We ran EAM (force field) on Cu₅Au₃ [Cmmm, No. 65] (at 6 GPa) (remark: without LO-TO splitting) and found that its highest zone-center phonon is 232 cm⁻¹.

We ran PBEsol on Y2HfO3 [I4/mmm] (remark: without LO-TO splitting) and found that its highest zone-center phonon is 463 cm⁻¹.

When Al₅TaTi₂ [Pmmm, No. 47] is calculated with MACE-MPA-0 (machine-learned potential) (remark: without LO-TO splitting), the highest zone-center phonon is 332 cm⁻¹.

When InNi₂Ta [Fm-3m, No. 225] is calculated with MACE-MPA-0 (machine-learned potential) (remark: without LO-TO splitting), the highest zone-center phonon is 179 cm⁻¹.

We ran optB88-vdW on Au₃SbSeTe₃ [R3m, No. 160] (remark: without LO-TO splitting) and found that its highest zone-center phonon is 140 cm⁻¹.

When AgLaBaS₃ [Cmcm, No. 63] (+1.5% uniaxial strain along [001]) is calculated with HSE06 (remark: without LO-TO splitting), the highest zone-center phonon is 267 cm⁻¹.

We ran r2SCAN on Al₃Ga₂N₅ [Imm2, No. 44] (at 5 GPa) (remark: without LO-TO splitting) and found that its highest zone-center phonon is 807 cm⁻¹.

We ran PBEsol on cuprite Cu₂O (+1.5% shear strain between [110] and [001]) (remark: without LO-TO splitting) and found that its highest zone-center phonon is 654 cm⁻¹. In the lab, unstrained Cu2O (cuprite, Pn-3m) shows a highest zone-centre phonon of 605 cm⁻¹ (single crystal, infrared reflectance with Kramers-Kronig transformation).